DFT results

In experiments on SnTe (Fm-3m), the volume is 31.45 Å³/atom (diffraction).
Task: estimate the rev-vdW-DF2 result for tin monotelluride (Pnma, no. 62).
Answer: volume per atom 32.0 Å³ per atom

Task: estimate the r2SCAN meta-GGA result for Y3GaGe (Pmc21, no. 26).
Answer: ΔH_f -0.78 eV per atom

Q: What does r²SCAN+rVV10 give for Rb3Ca2Br6F (I4/mmm, no. 139)?
A: The B_0 is 21 GPa.

Q: What does r2SCAN meta-GGA give for CoRh (P4/mmm, no. 123)?
A: The volume per atom is 12.7 Å³ per atom.